Calculated properties

Mg2BeHgZn2TeS5 [P1, no. 1] / PBEsol / mean electron mass 0.19 m_e
Co4N [Pm-3m], +1.6% biaxial strain in the (001) plane / PBEsol+DMFT / largest lasting moment of a d shell in the paramagnet 1.770 μB / largest instantaneous moment of a d shell 1.937 μB
BiSbAlS4I [Cm, no. 8] / r2SCAN+D3(BJ) (remark: without LO-TO splitting) / top optical phonon 387 cm-1
ScCu3Ga2O6 [P-3m1, no. 164] / LDA (remark: doubtful: it includes the strain energy of another functional's geometry) / energy of formation -1.88 eV/atom
Zn4SSeTe2 [Cm] / PBEsol / bulk modulus 58 GPa
NaInTe2 [P-4m2, no. 115] / mTASK (remark: doubtful) / hole mass (harmonic mean over directions) 1.211 m_e
ordered Sr0.5Ca0.5TiN2 [P4mm, no. 99] / PBEsol / energy of formation -1.53 eV/atom
Ni2AuCu [P4/mmm, no. 123] / PET-OMat-S (machine-learned potential) / volume 12.8 Å³/atom
MgGeF4 [Amm2, no. 38] / PBEsol / lowest optical phonon at the zone centre (negative if imaginary) -73.37 cm⁻¹ / mean electronic relative permittivity 3.087 / long-wavelength refractive index (mean over directions) 1.757
Na8SeS3 [Pm-3m] / PET-MAD-S 1.6+D3(BJ) (machine-learned potential) / energy of formation -1.34 eV/atom
AgBC4N4 [P-43m], +2.25% uniaxial strain along [111] / r²SCAN / volume 19.0 Å³/atom
quartz (SiO2) [P3221, no. 154] / HSE06 / theoretical smallest direct gap 7.969 eV; vs lab value: SiO2 (P42/mnm): optical gap 8.75 eV (single crystal, 290 K, optical absorption threshold)
ordered In0.8Ga0.2P [Imm2, no. 44] / PBEsol / bulk modulus 70 GPa
SrBi2O6 [P-31m], at 6 GPa / PBE0 / theoretical band gap 3.63 eV; vs lab value: SrBi2O6 (P-31m) at ambient pressure: optical gap 2.0 eV (diffuse reflectance)
BaYNO [P4/mmm, no. 123] / HSE06 / volume 17.9 Å³/atom
K2ThPbSeS3 [Pm, no. 6] / r²SCAN / hole mass (harmonic mean over directions) 0.683 m_e
L12 Ni3Sn [Pm-3m] / PBEsol / density of states within about 0.2 eV of the Fermi level 0.697 states/eV per atom / mean Fermi velocity 1.500 10⁵ m/s
ZrCrN [P4/nmm, no. 129] / HSE06 / theoretical band gap 0.00 eV
ordered In0.25Ga0.25Al0.5N [Pmm2, no. 25] / GAM (remark: without LO-TO splitting) / top optical phonon 668 cm-1
RhCuAl6 [Fm-3m, no. 225] / PBEsol / volume 14.5 Å³/atom
ScPd2CuGa2 [P-3m1, no. 164] / r2SCAN+D3(BJ) / density of states within about 0.2 eV of the Fermi level 0.398 states/eV per atom
HfSSe [P3m1], -4.5% biaxial strain in the (0001) plane / HSE12s / theoretical band gap 0.57 eV
CuAgIn4 [P4/mmm, no. 123], constrained to the AuAgIn4 lattice / PBEsol / lowest optical phonon at the zone centre (negative if imaginary) 58.20 cm⁻¹
Cs2Mg3Zr2S8 [P-1, no. 2] / HSE06 / theoretical band gap 2.93 eV